TiWS2Se2 (#164), pressurized to 6 GPa; rVV10; theoretical bandgap energy: 0.00 eV
SrZnAs (#12); r2SCAN+SOC; theoretical bandgap energy: 0.57 eV
CaAl2O4 (Fd-3m); GGA-PBEsol; theoretical bandgap energy: 4.15 eV
RbNaIn2Si2 (#99), at the lattice parameters of KNaIn2Si2; HSE06; theoretical bandgap energy: 0.00 eV
In2AuAg (Fm-3m), on the lattice of Mg2AuAg; HSEsol; theoretical bandgap energy: 0.00 eV
K4SnPbSe2Te2 (#6); HSE06; theoretical bandgap energy: 1.43 eV
Ti2Pd2GeSi (#160), +2.4% (0001) biaxial strain; mBJ; theoretical bandgap energy: 0.53 eV
V3CrMo (Cmcm); GGA-PBEsol; theoretical bandgap energy: 0.00 eV
Ge7Si3 (#160); MVS; theoretical bandgap energy: 0.93 eV
MgCdS2 (#160), -1.5% (0001) biaxial strain; r²SCAN; theoretical bandgap energy: 2.42 eV
ZrSiO4 (#125); HISS+SOC; theoretical bandgap energy: 6.02 eV; vs experiment: ZrSiO4 (amorphous): band gap 6.0 eV
Cu2CdCl4 (#111), at the lattice parameters of Cu2ZnCl4; r2SCAN+D3(BJ); theoretical bandgap energy: 1.26 eV
La2SSe2 (Immm); MS2; theoretical bandgap energy: 1.88 eV
BaIn2O4 (#182); HSE06; theoretical bandgap energy: 2.87 eV; vs experiment: BaIn2O4 (monoclinic, P21/c): band gap 2.8 eV (powder, diffuse reflectance)
MgZnSe2 (#166), -1% (0001) biaxial strain; TASK; theoretical bandgap energy: 1.79 eV
Zr2B (#160); HSE06; theoretical bandgap energy: 0.00 eV
WTi3Si2Ge2 (Pmmm); r2SCAN+SOC; theoretical bandgap energy: 0.00 eV
GaAlTeS (P3m1), -2.4% biaxial strain in the (0001) plane, other dimensions held; HSE06+D3(BJ); theoretical bandgap energy: 1.09 eV
AlBN2 (Pmn21), -1.5% biaxial strain in the (001) plane; GLLB-SC; theoretical bandgap energy: 6.99 eV
Fr3HBr2 (#164); GGA-PBEsol; theoretical bandgap energy: 2.48 eV
Sb4SeTe5 (#12); GW (G₀W₀@HSE06); theoretical bandgap energy: 0.26 eV
KSnS3 (#2), -1.5% (001) biaxial strain; RS-DDH; theoretical bandgap energy: 2.85 eV
CsRbAu2F8 (#44); HSE06; theoretical bandgap energy: 4.49 eV
CaHe2TiF6 (#225); r2SCAN0; theoretical bandgap energy: 8.24 eV
Sr2TiNbO6 (I4/m), +3% uniaxial strain along [110]; HSE06; theoretical bandgap energy: 0.00 eV
Ag2La2ON3 (Pm); HSE06; theoretical bandgap energy: 0.00 eV
WNb4 (#12); HSE03; theoretical bandgap energy: 0.00 eV
ScGaAl2N4 (#65), pressurized to 16 GPa; r2SCAN+rVV10; theoretical bandgap energy: 2.59 eV
MgGeAs2 (I-42d); DD-RSH-CAM; theoretical bandgap energy: 1.52 eV
Rb2Na2ThO4 (#12); mBEEF; theoretical bandgap energy: 2.43 eV
MgPd2Sn (#225); PBEsol+D3(BJ)-ATM; theoretical bandgap energy: 0.00 eV
CdMg2Zn2S2Te3 (#8); SOGGA; theoretical bandgap energy: 1.12 eV